- Al2 Mn3 Ta3 (#160): rSCAN density of states within about 0.2 eV of the Fermi level 0.591 states/eV per atom, spin polarisation near the Fermi level 28.34 %, largest spin moment on one atom 2.909 μB
- Zn4InAlO7 (P63/mmc): PBE calculated smallest direct gap 1.226 eV
- Sn3Ge4Si5 (P3m1): PET-OMAD-S (machine-learned potential) lowest optical phonon at the zone centre (negative if imaginary) 25.62 cm⁻¹
- Fe1 Hf1 N1 O1 (#160): PBEsol density 10.15 g/cm³, mean distance to the nearest neighbour 2.114 Å, lattice constant a 3.181 Å, lattice constant c 14.80 Å, mean distance from the Fe site to its 3 nearest neighbours 2.057 Å
- indium suboxide (#224): optB88-vdW volume 23.9 Å³ per atom
- HfZrTi2N2 (P21), -3.6% biaxial strain in the (010) plane: PBE lattice constant a 5.027 Å, lattice constant b 5.383 Å, lattice constant c 6.100 Å, density 7.917 g/cm³, mean distance to the nearest neighbour 2.111 Å, shortest distance from Hf to its first shell of neighbours 2.197 Å
- gallium telluride, freestanding sheet, +2% in-plane biaxial strain: r²SCAN+rVV10 hole mass (harmonic mean over directions) 1.478 m_e
- C4 Nb1 Ta3 (#13): AM05 formation energy -0.62 eV per atom
- Ba2PbTi3O9 (P-3m1): WC calculated smallest direct gap 2.059 eV
- rock-salt zirconium nitride (#225): r²SCAN elastic constant C44 128.2 GPa, Poisson's ratio (Hill average) 0.248, longitudinal speed of sound in a polycrystal 8.114 km/s, transverse speed of sound in a polycrystal 4.697 km/s, elastic Debye temperature 676.9 K [experiment: C44 = 138 GPa (295 K, neutron scattering), Poisson's ratio = 0.26, Debye temperature = 515 K (B1, calorimetric, computed per mole of metal atoms only, low-temperature specific heat)]
- Al2 Co2 Ti1 W1 (#20): PBE volume 13.3 Å³ per atom
- As2 Ba1 (#191): PET-MAD-S 1.6 (machine-learned potential) volume 28.6 Å³ per atom [experiment: As2 Ba1 (Pc): volume = 28.99 Å³/atom (diffraction)]
- Br1 I1 In2 (#8): LDA (remark: doubtful) hole mass (harmonic mean over directions) 0.192 m_e
- alpha-sodium hydroxide, P = 6 GPa: HSE06@PBE calculated smallest direct gap 5.614 eV
- O6 Pb2 S1 Se1 (#6), under biaxial strain of -1% in the (010) plane: PBEsol energy relative to the unstrained cell 1.151 meV/atom, mean in-plane stress, positive in tension -1.142 GPa
- Fe1 Ga1 La2 O6 (#148), with the lattice vectors of La2FeAlO6: PBE density of states within about 0.2 eV of the Fermi level 0.655 states/eV per atom, spin polarisation near the Fermi level -47.47 %, largest spin moment on one atom 2.333 μB
- In1 Mn3 Sb1 Ti3 (#38): PBEsol (remark: doubtful) lattice constant a 4.448 Å, lattice constant b 6.162 Å, lattice constant c 8.991 Å, density 7.345 g/cm³, mean distance to the nearest neighbour 2.529 Å, shortest distance from Ti to its first shell of neighbours 2.422 Å
- In1 Ni1 (#156), with the lattice vectors of AgIn: r²SCAN (remark: doubtful) density of states within about 0.2 eV of the Fermi level 0.818 states/eV per atom, mean Fermi velocity 3.461 10⁵ m/s
- platinum dialuminide (#123): LAK density of states within about 0.2 eV of the Fermi level 0.383 states/eV per atom, mean Fermi velocity 8.541 10⁵ m/s
- Co6 Fe3 Ge1 Si2 (#164): MACE-MPA-0 (machine-learned potential) formation energy -0.29 eV per atom
- Sr2CuWO6 (Fm-3m): PBE density of states within about 0.2 eV of the Fermi level 0.191 states/eV per atom, spin polarisation near the Fermi level -96.28 %, largest spin moment on one atom 0.646 μB [experiment: Sr2CuWO6 (I4/m): ordered moment = 0.57 μB (for Cu, at 3 K, by neutron diffraction, on a powder)]
- LaBiAl2O6 (I-42m), at 1.5 GPa: optB86b-vdW+U calculated smallest direct gap 2.577 eV
- wurtzite magnesium telluride, under biaxial strain of +2.4% in the (0001) plane: r²SCAN+D3(BJ) energy relative to the unstrained cell 7.807 meV/atom, mean in-plane stress, positive in tension 1.559 GPa
- MnSe2 (Pa-3), +3% biaxial strain in the (001) plane: r²SCAN+rVV10 (remark: not the ground state) density of states within about 0.4 eV of the Fermi level 0.430 states/eV per atom, spin polarisation near the Fermi level 13.17 %, largest spin moment on one atom 3.356 μB [experiment: unstrained MnSe2 (pyrite, Pa-3): ordered moment = 5 μB (for Mn)]
- Ag1 N1 Pb1 (#186): PET-OMat-S (machine-learned potential) lowest optical phonon at the zone centre (negative if imaginary) -30.74 cm⁻¹
- Ba1 Ca1 O6 Zr2 (#38): SevenNet-0 (machine-learned potential) formation energy -3.22 eV per atom
- Cd2 S5 Se1 Te2 Zn6 (#35), under biaxial strain of -1% in the (001) plane: PBE volume 24.0 Å³ per atom
- Fe1 Pd3 Zr2 (#166): PBEsol formation energy -0.43 eV per atom
- bismuth antimonate (#65): PET-MAD-S 1.6 (machine-learned potential) bulk modulus 150 GPa
- Ge1 Se6 Si1 Sn1 (#3), under biaxial strain of -0.8% in the (100) plane: PBEsol mean electron effective mass 0.08 electron masses
- 3R-molybdenum disulfide (#160): PBE0 calculated band gap 2.02 eV
- fct PtFe, P = 1.5 GPa: r²SCAN calculated band gap 0.00 eV